Q: What does HISS give for Al4TaC5 (I4/m)?
A: The theoretical energy band gap is 0.00 eV.

Task: estimate the MS2 result for tetragonal TiFe₃Al₂ (P4/mmm) (ε_biax = -1.2% in the (001) plane).
Answer: theoretical energy band gap 0.00 eV

Q: What does LAK give for trigonal ZrCo₂Sb₂ (P3̄m1) (at a pressure of 6 GPa)?
A: The theoretical energy band gap is 0.00 eV.

Q: What does GW (G0W0@r²SCAN) give for CuGaCl4 (I-4)?
A: The theoretical energy band gap is 3.81 eV.

Task: estimate the B1WC result for gamma-SeO2 (Pmc21) (+1.8% shear strain between [001] and [100]).
Answer: theoretical energy band gap 4.95 eV

Q: What does HSE06 give for chalcopyrite CuBS₂ (ε_biax = +1.6% in the (100) plane)?
A: The theoretical energy band gap is 2.89 eV.
As measured, CuBS2 (I-42d) has an optical gap of 3.61 eV (at an unstated temperature, by diffuse reflectance, on a powder).

Task: estimate the HSE12s result for rhombohedral C₆H₁₂N₃OP (R3m) (at a pressure of 2 GPa).
Answer: theoretical energy band gap 5.63 eV

Q: What does HSE06 give for Zn2GaMg (Pmma) (+2% uniaxial strain along [001], other dimensions held)?
A: The theoretical energy band gap is 0.00 eV.

Task: estimate the HSE12s result for tetragonal Pd₄CoNi₄ (I4/mmm).
Answer: theoretical energy band gap 0.00 eV

Q: What does HSE06+D3(BJ) give for F (C2/m)?
A: The theoretical energy band gap is 6.56 eV.

Q: What does r²SCAN+rVV10 give for HfTi2Cr2N5 (R3m) (+0.8% biaxial strain in the (0001) plane)?
A: The theoretical energy band gap is 0.00 eV.

Task: estimate the HSE06 result for 2H-silver aluminium oxide (ε_biax = +2.4% in the (112̄0) plane).
Answer: theoretical energy band gap 2.62 eV
In the lab, unstrained AgAlO2 (Pna21) shows a band gap of 2.95 eV (powder).

Q: What does PBEsol give for AgCuAuSn (Pmmm)?
A: The theoretical energy band gap is 0.00 eV.

Task: estimate the vdW-DF-C09 result for InC4S2F2 (P-1).
Answer: theoretical energy band gap 0.00 eV

Q: What does PBEsol give for trigonal InAl₅N₆ (P3m1) (ε_biax = -1% in the (0001) plane)?
A: The theoretical energy band gap is 1.34 eV.

Task: estimate the LDA result for monoclinic C₁₀H₄F₃NO₂S (P2₁/c) (at a pressure of 8 GPa).
Answer: theoretical energy band gap 2.52 eV